Computed values

CeNiNpO6 [P-31c, #163] by r2SCAN+U -> calculated band gap 1.69 eV
VFeSi2 [Immm, #71] by DFT-r2SCAN -> states at the Fermi level 0.45 per eV per atom
NiCrO4 [C2/m] by r2SCAN+U -> nearest neighbours (Cr–O) 1.61 Å, nearest neighbours (Ni–O) 1.98 Å
alpha-PbO2-type SnO2 [Pbcn] by GW (G₀W₀@r2SCAN) -> calculated least direct gap 3.60 eV, quasiparticle weight at valence top 0.77, quasiparticle weight at conduction bottom 0.84, calculated band gap with spin-orbit coupling 3.60 eV, calculated least direct gap with spin-orbit coupling 3.60 eV; vs measured: SnO2 (Pbcn): band gap = 3.74 eV (film, optical transmission)
UTcS3 [Pnma] by DFT-r2SCAN -> calculated band gap with spin-orbit coupling 0.00 eV
La2Pd3AuSn2 [P3m1, #156] by DFT-r2SCAN -> unscreened plasma energy of free electrons 4.08 eV, least unscreened plasma energy over polarisations 2.81 eV, lowest plasmon 12.18 eV, sunlight absorbed by an opaque piece 44 %, daylight through a 10 nm film 43 %, width of hyperbolic range 0.00 eV
Ba4SrPa3O12 [Im-3m] by DFT-r2SCAN -> magnetisation 0.011 T, spin polarisation at Fermi level 33 %
Sr3Zn4 [Immm, #71] by DFT-r2SCAN (remark: metallic, and in good metals electrons carry most of the heat) -> bulk over shear modulus 2.86, longitudinal sound speed 3.15 km/s, transverse sound speed 1.54 km/s, mean sound speed 1.73 km/s, Debye temperature 168 K, minimum lattice thermal conductivity 0.37 W/(m K)
YAgSeS [P21, #4] by DFT-r2SCAN -> electron mass (at 16° from a) 0.39 m_e, electron mass (across that direction) 0.55 m_e
Ti4AsN3 [P63/mmc, #194] by DFT-r2SCAN -> interband ε2 (0.5 eV) 89, interband ε2 (0.75 eV) 63, interband ε2 (1 eV) 68, interband ε2 (1.25 eV) 48, interband ε2 (1.5 eV) 39, interband ε2 (2 eV) 18
Ca2Pt4ZnGe3 [P-4m2, #115] by DFT-r2SCAN -> interband ε2 (3 eV) 8.1, interband ε2 (5 eV) 6.1
Hf2ZrIrAu2Ga3 [Amm2, #38] by DFT-r2SCAN -> states at the Fermi level 0.35 per eV per atom
NaTi5Se8 [C2/m, #12] by DFT-r2SCAN -> nearest neighbours (Ti–Se) 2.48 Å, nearest neighbours (Na–Se) 3.34 Å
NbVNiPt [Pmmm, #47] by DFT-r2SCAN -> interband ε2 (0.5 eV) 49, interband ε2 (0.75 eV) 47, interband ε2 (1 eV) 48, interband ε2 (1.25 eV) 50, interband ε2 (1.5 eV) 38, interband ε2 (2 eV) 28
Ag2Sc2GeO6 [C2/m] by r2SCAN with spin–orbit coupling -> valence spin splitting 0.00 meV, valence spin splitting coefficient α 0.00 eV Å, conduction spin splitting 0.00 meV, conduction spin splitting coefficient α 0.00 eV Å
Sr3Ni2Ga9 [Immm, #71] by DFT-r2SCAN -> permittivity at 633 nm (ε1) -0.60, permittivity at 633 nm (ε2) 21
HfAt2O7 [Cmcm, #63] by DFT-r2SCAN -> distance to the next valence band 0.00 eV
Gd6CoCl10 [P-1, #2] by r2SCAN+rVV10 -> electrons per atom (filled shells, Gd 5d) 1.8, band centre from the valence band top (filled shells, Gd 5d) -3.37 eV, electrons per atom (filled shells, Gd 4f) 7.1, band centre from the valence band top (filled shells, Gd 4f) -6.05 eV, electrons per atom (filled shells, Co 3d) 7.7, band centre from the valence band top (filled shells, Co 3d) -2.28 eV
Ca2Cu5Al5 [Pmmm, #47] by DFT-r2SCAN (remark: metallic, and in good metals electrons carry most of the heat) -> electronic thermal conductivity by Wiedemann Franz at 300 K 55 W/(m K), bulk over shear modulus 1.49, longitudinal sound speed 6.23 km/s, transverse sound speed 3.71 km/s, mean sound speed 4.11 km/s, Debye temperature 481 K, minimum lattice thermal conductivity 1.2 W/(m K)
Na3Pt4Ge4 [I-43m, #217] by DFT-r2SCAN -> shear modulus 29.8 GPa, Young's modulus 81.1 GPa, Poisson ratio 0.36, density 8.51 g/cm³, hydrostatic bulk modulus 96.8 GPa, universal anisotropy index 0.03
ScAg2Sn [Pmmn, #59] by DFT-r2SCAN -> states at the Fermi level 0.39 per eV per atom
YAgZnIn [F-43m, #216] by DFT-r2SCAN -> reflectance (450 nm) 55 %, reflectance (550 nm) 61 %, reflectance (633 nm) 68 %, reflectance (650 nm) 67 %
MgAg2Ga3 [Cmmm, #65] by DFT-r2SCAN (remark: elastically unstable) -> elastic constant (C11) 74.1 GPa, elastic constant (C12) 59.2 GPa, elastic constant (C13) 50.4 GPa, elastic constant (C22) 88.2 GPa, elastic constant (C23) 75.8 GPa, elastic constant (C33) 101 GPa
Ca6Au5 [Immm] by DFT-r2SCAN -> bulk modulus 47 GPa